{"compound": "HgZnSe2", "space_group": "Pmc21", "method": "HSE", "D_calc [g/cm³]": 6.727, "mean nearest-neighbour distance [Å]": 2.521, "lattice constant a [Å]": 4.173, "b [Å]": 7.283, "unit-cell parameter c [Å]": 6.886, "Hg-site bond length averaged over the 4 nearest neighbours [Å]": 2.666}
{"compound": "SrMoPO2", "space_group": "P4/mmm", "method": "r²SCAN", "D_calc [g/cm³]": 5.225, "mean nearest-neighbour distance [Å]": 2.261, "lattice constant a [Å]": 4.030, "unit-cell parameter c [Å]": 4.823, "P-site bond length averaged over the 2 nearest neighbours [Å]": 2.412}
{"compound": "Li3AsO4 (lithium orthoarsenate)", "space_group": "P-43n", "system": "+1.5% (001) biaxial strain", "method": "HSE", "D_calc [g/cm³]": 3.166, "mean nearest-neighbour distance [Å]": 1.830, "shortest As–neighbor distance in the first coordination shell [Å]": 1.698, "maximum distance from As to its first-shell neighbors [Å]": 1.698, "perpendicular strain ε⊥ along the (001) normal [%]": -0.774, "lab value": "unstrained Li3AsO4 (orthorhombic, Pnma): density = 3.07 g/cm³"}
{"compound": "MgMnZn", "space_group": "P4/nmm", "method": "r²SCAN", "D_calc [g/cm³]": 5.452, "mean nearest-neighbour distance [Å]": 2.573, "lattice constant a [Å]": 2.866, "unit-cell parameter c [Å]": 10.73, "Mn-site bond length averaged over the 13 nearest neighbours [Å]": 2.595}
{"compound": "FePbGe", "space_group": "P4/mbm", "method": "r²SCAN", "D_calc [g/cm³]": 9.798, "mean nearest-neighbour distance [Å]": 2.625, "lattice constant a [Å]": 6.454, "unit-cell parameter c [Å]": 5.464}
{"compound": "half-Heusler TiNiPb", "space_group": "F-43m", "method": "r²SCAN", "D_calc [g/cm³]": 9.626, "mean nearest-neighbour distance [Å]": 2.600, "lattice constant a [Å]": 6.005, "Ni-site bond length averaged over the 8 nearest neighbours [Å]": 2.600}
{"compound": "Mg3Mn3Se2Te4", "space_group": "P3m1", "method": "GGA-PBEsol", "D_calc [g/cm³]": 4.240, "mean nearest-neighbour distance [Å]": 2.633, "lattice constant a [Å]": 4.384, "unit-cell parameter c [Å]": 21.32, "Mn-site bond length averaged over the 4 nearest neighbours [Å]": 2.684}
{"compound": "C8H8BrNS2", "space_group": "P21", "method": "rVV10", "D_calc [g/cm³]": 1.827, "mean nearest-neighbour distance [Å]": 1.248, "lattice constant a [Å]": 3.904, "b [Å]": 9.573, "unit-cell parameter c [Å]": 12.76, "conventional-cell β [degrees]": 90.88}
{"compound": "Sc8Si2N2Se3S", "space_group": "C2/m", "method": "r²SCAN", "D_calc [g/cm³]": 4.143, "mean nearest-neighbour distance [Å]": 2.501, "lattice constant a [Å]": 12.75, "b [Å]": 7.262, "unit-cell parameter c [Å]": 7.500, "conventional-cell β [degrees]": 124.6}
{"compound": "MgSc2HfO6", "space_group": "P-6m2", "method": "r²SCAN", "D_calc [g/cm³]": 5.347, "mean nearest-neighbour distance [Å]": 2.004, "lattice constant a [Å]": 3.477, "unit-cell parameter c [Å]": 11.53, "Mg-site bond length averaged over the 3 nearest neighbours [Å]": 1.989}
{"compound": "Ti4CoPt", "space_group": "P4/mmm", "method": "r²SCAN", "D_calc [g/cm³]": 8.112, "mean nearest-neighbour distance [Å]": 2.668, "lattice constant a [Å]": 3.062, "unit-cell parameter c [Å]": 9.724, "Pt-site bond length averaged over the 12 nearest neighbours [Å]": 2.833}
{"compound": "L12 Ni3Sn", "space_group": "Pm-3m", "method": "GGA-PBEsol", "D_calc [g/cm³]": 9.841, "mean nearest-neighbour distance [Å]": 2.600, "lattice constant a [Å]": 3.678, "Sn-site bond length averaged over the 12 nearest neighbours [Å]": 2.600, "lab value": "a = 3.735 Å (diffraction)"}
{"compound": "MgSc3S", "space_group": "Cmmm", "method": "r²SCAN", "D_calc [g/cm³]": 2.763, "mean nearest-neighbour distance [Å]": 2.635, "lattice constant a [Å]": 6.826, "b [Å]": 13.78, "unit-cell parameter c [Å]": 4.886, "S-site bond length averaged over the 6 nearest neighbours [Å]": 2.452}
{"compound": "ScFeC2", "space_group": "Amm2", "method": "GGA-PBEsol", "D_calc [g/cm³]": 5.061, "mean nearest-neighbour distance [Å]": 1.771, "lattice constant a [Å]": 3.192, "b [Å]": 4.456, "unit-cell parameter c [Å]": 5.759, "Sc-site bond length averaged over the 14 nearest neighbours [Å]": 2.608}
{"compound": "RhNiCu2Al4", "space_group": "Imma", "method": "r²SCAN", "D_calc [g/cm³]": 6.478, "mean nearest-neighbour distance [Å]": 2.519, "lattice constant a [Å]": 5.851, "b [Å]": 5.901, "unit-cell parameter c [Å]": 11.78}
{"compound": "Ta3Co2Mo4", "space_group": "P-3m1", "method": "r²SCAN", "D_calc [g/cm³]": 12.43, "mean nearest-neighbour distance [Å]": 2.668, "lattice constant a [Å]": 4.465, "unit-cell parameter c [Å]": 8.080, "Co-site bond length averaged over the 14 nearest neighbours [Å]": 2.899}
{"compound": "Mo2ZnO4", "space_group": "Fd-3m", "system": "+0.75% uniaxial strain along [110]", "method": "r²SCAN", "D_calc [g/cm³]": 6.856, "mean nearest-neighbour distance [Å]": 1.949, "shortest O–neighbor distance in the first coordination shell [Å]": 1.881, "maximum distance from O to its first-shell neighbors [Å]": 2.116, "mean transverse normal strain [%]": -0.330}
{"compound": "HfPdHg2", "space_group": "P4/mmm", "method": "r²SCAN", "D_calc [g/cm³]": 14.65, "mean nearest-neighbour distance [Å]": 2.925, "lattice constant a [Å]": 4.137, "unit-cell parameter c [Å]": 4.544, "Hf-site bond length averaged over the 12 nearest neighbours [Å]": 3.024}
{"compound": "Al2SnI6", "space_group": "R3", "method": "HSE06+D3", "D_calc [g/cm³]": 3.980, "mean nearest-neighbour distance [Å]": 2.644, "lattice constant a [Å]": 7.457, "unit-cell parameter c [Å]": 24.28, "Al-site bond length averaged over the 4 nearest neighbours [Å]": 2.570}
{"compound": "SmOCl", "space_group": "R-3m", "method": "GGA-PBEsol", "D_calc [g/cm³]": 5.418, "mean nearest-neighbour distance [Å]": 2.462, "lattice constant a [Å]": 3.877, "unit-cell parameter c [Å]": 28.51, "Cl-site bond length averaged over the 10 nearest neighbours [Å]": 3.359}
{"compound": "PdGeTe3", "space_group": "C2/m", "method": "r²SCAN+rVV10", "D_calc [g/cm³]": 6.164, "mean nearest-neighbour distance [Å]": 2.608, "lattice constant a [Å]": 15.90, "b [Å]": 3.945, "conventional-cell β [degrees]": 104.5, "avg. 1NN shell distance (Te site) [Å]": 2.617}
{"compound": "Ba2RuCoO6", "space_group": "Fm-3m", "method": "GGA-PBEsol", "D_calc [g/cm³]": 7.084, "mean nearest-neighbour distance [Å]": 2.126, "lattice constant a [Å]": 7.924, "Ba-site bond length averaged over the 12 nearest neighbours [Å]": 2.802}
{"compound": "SrPdAs2O6", "space_group": "R3m", "method": "r²SCAN", "D_calc [g/cm³]": 4.350, "mean nearest-neighbour distance [Å]": 1.902, "lattice constant a [Å]": 5.688, "unit-cell parameter c [Å]": 17.98, "As-site bond length averaged over the 6 nearest neighbours [Å]": 2.464}
{"compound": "Li2SiWO6", "space_group": "R-3", "system": "0% unlike-species pairs, R-3 ordering", "method": "r²SCAN", "D_calc [g/cm³]": 5.367, "mean nearest-neighbour distance [Å]": 1.811, "lattice constant a [Å]": 4.912}